DFT results

| Crystal | Symmetry | Case | Method | Remark | Result | measured |
|---|---|---|---|---|---|---|
| clinopyroxene MgCaGe2O6(001) slab | - | outermost layer O, subsurface O, O and Ge, from the bulk band edges | HSE06 | - | E_vac − E_CBM 2.06 eV | - |
| α-zirconium diantimonide(100) slab | - | outermost layer Sb, subsurface Zr | r2SCAN | - | displacement of surface antimony atoms away from the middle of the slab 0.09 angstrom | - |
| cubic dimagnesium stannide | - | Li_i center, at the defect's most favorable μ limit | r2SCAN with HSE06 band edges | - | E_form at the VBM (q = +1) 0.03 eV; E_form at the VBM (q = 0) 0.23 eV | - |
| mullite-type Ga4Bi2O9(001) slab | - | outermost layer a half layer of Bi2O2, subsurface 2 O, from the bulk band edges | HSE06 | - | E_vac − E_VBM 5.89 eV | - |
| Ni3Sb4O6F6 | I-43m | - | r2SCAN+U | - | E_hull 0.0 meV/atom; ρ_calc 5.45 g/cc; SOC-corrected formation energy -1.893 eV/atom | density 5.501 g/cm³ (cubic, X-ray density) |
| cubic zirconium(IV) oxide(111) slab | - | outermost layer O, subsurface Zr, from the bulk band edges | r2SCAN | - | E_vac − E_VBM 7.13 eV | - |
| V5SSe3 | I4/m, tetragonal | random substitutional alloy | r2SCAN | The cell didn't keep the structure that is given, since the atoms of one kind of site moved 0.16 Å together, so its values are those of a distorted form | average sphere-integrated spin moment magnitude per V atom 1.87 μ_B | - |
| anti-Ruddlesden–Popper Ba4As2O | I4/mmm | - | r2SCAN+rVV10 | - | E_hull 0.0 meV/atom; atomisation energy per atom 4.36 eV/atom; ρ_calc 5.23 g/cc | - |
| Pt3CuO8 | R-3m, rhombohedral | - | r2SCAN+rVV10 | - | NN Pt–O separation 1.99 angstrom; NN Cu–O separation 2.03 angstrom | - |
| Na2RbBO3 | Pmmn, orthorhombic | Vac_Rb center, at the defect's most favorable μ limit | r2SCAN with HSE06 band edges | further charges may be stable | E_form at the VBM (q = 0) 0.74 eV; E_form at the VBM (q = -1) 2.16 eV | - |
| NbAg3Se2S2(111) slab | Cmm2, orthorhombic | outermost layer AgSe (out of Ag2Se), subsurface AgNbSeS, from the bulk band edges | r2SCAN+rVV10 | - | E_vac − E_CBM 3.34 eV | - |
| K4B10O19H4 | C2/c, monoclinic | Vac_O center, 8f lattice site located at 0.02, 0.21, 0.63 | r2SCAN with HSE06 band edges | further charges may be stable | ε(2+/0) − E_v 3.82 eV; E_c − ε(2+/0) 3.19 eV | - |
| PdZr2Sb3(101) slab | P-4m2, tetragonal | outermost layer a half layer of Sb, subsurface Sb and Zr | r2SCAN | - | work function Φ 4.65 eV | - |
| YAP (yttrium monoaluminate) | - | F_O center, 8d site (0.21, 0.54, 0.71), growth conditions most favorable to the defect | r2SCAN with HSE06 band edges | - | ΔH_f (E_F = E_VBM + E_g/2) 0.08 eV | - |
| molybdenite (moly disulfide) | P6_3/mmc, hexagonal | F_S-Se_S | HSE06 | F_S–Se_S(0) has its parts in two layers | ε(+/0) − E_v 0.56 eV; E_c − ε(+/0) 0.87 eV | - |
| B2 indium(II) telluride | - | - | r2SCAN+rVV10 | - | computed energy band gap 0.00 eV | InTe (tetragonal TlSe-type, I4/mcm): band gap 0.4 eV (77 K, scanning tunnelling spectroscopy) |
| VAgRb2S4(011) slab | Fddd, orthorhombic | outermost layer Rb, subsurface S, from the bulk band edges | r2SCAN+rVV10 | - | E_vac − E_VBM 4.14 eV | - |
| AlTiN2 | P4/mmm | dilute Bi solute | r2SCAN | it replaces Al | dissolution enthalpy under solute-saturated conditions 5.64 eV; volume change of the host lattice 17.0 Å³ per solute atom | - |
| matlockite-type SrClF | P4/nmm | F vacancy | HSE06 | - | ε(+/0) − E_v 5.44 eV; E_c − ε(+/0) 1.93 eV; ε(0/-) − E_v 6.85 eV; E_c − ε(0/-) 0.52 eV | - |
| CdCu2SiSe3S | Cm, monoclinic | P_Si center, at the defect's most favorable μ limit | r2SCAN with HSE06 band edges | - | ΔH_f (E_F = E_VBM + E_g/2) 1.88 eV | - |
| MgLa2Te4(101) slab | I-42d, tetragonal | outermost layer a half layer of La, subsurface Te, from the bulk band edges | HSE06 | - | E_vac − E_CBM 3.02 eV | - |
| ordered W0.875Mo0.125Se2 | P-6m2, hexagonal | Vac_Mo center, at the defect's most favorable μ limit | r2SCAN+rVV10 with HSE06 band edges | - | ΔH_f (E_F = E_VBM + E_g/2) 3.20 eV | - |
| CrCs2H4F10(10-1) slab | P2_1/c, monoclinic | outermost layer F, subsurface F and H | r2SCAN+U | - | μ_loc (topmost Cr atoms) 1.59 μ_B | - |
| BeCd2O3 | Cmc2_1, orthorhombic | In_Cd center | DD-RSH-CAM | further charges may be stable | ε(+/0) − E_v 3.07 eV; E_c − ε(+/0) 0.03 eV | - |
| Sn2GeF8(20-1) slab | C2/m, monoclinic | outermost layer F, subsurface F and 2 F | r2SCAN+rVV10 | - | displacement of surface fluorine atoms away from the middle of the slab -0.15 angstrom | - |
| CoSb2-type rhodium diphosphide | - | C_P center, site multiplicity 4, Wyckoff letter e, coordinates 0.17 0.12 0.81 | r2SCAN with HSE06 band edges | - | ε(0/-) − E_v 0.01 eV; E_c − ε(0/-) 0.81 eV | - |
| β-gallium sesquioxide | C2/m, monoclinic | C_O-Li_Ga | HSE06 | C_O–Li_Ga(0) has rearranged away from the named sites | metastable ε(+/0) − E_v 3.36 eV; metastable E_c − ε(+/0) 0.83 eV | - |
| VMgBiO5(10-2) slab | P2_1/c, monoclinic | outermost layer a half layer of O, subsurface a half layer of O and Mg, from the bulk band edges | r2SCAN | - | E_vac − E_VBM 7.73 eV | - |
| Hf2ON2 | P1 | N vacancy, site 1a at 0.74 0.49 0.95 | r2SCAN with HSE06 band edges | - | emission bandwidth at 300 K for electron capture by a center of charge +3 0.51 eV | - |
| BN | - | F migration by the interstitial mechanism, hexagonal, charge -1 | r2SCAN | this method missed its lab check | E_mig (within the (0 0 1) plane) 0.49 eV | - |
| Cu2MgSiSe4 | Pmn21 | Li on Mg's site | r2SCAN with HSE06 band edges | - | ε(0/-) − E_v 0.11 eV; E_c − ε(0/-) 1.99 eV | - |
| Au2O3 | Fdd2 | O vacancy, site 8a at 0 0 0.06 | DD-RSH-CAM | - | ε(0/-) − E_v 2.08 eV; E_c − ε(0/-) 1.00 eV | - |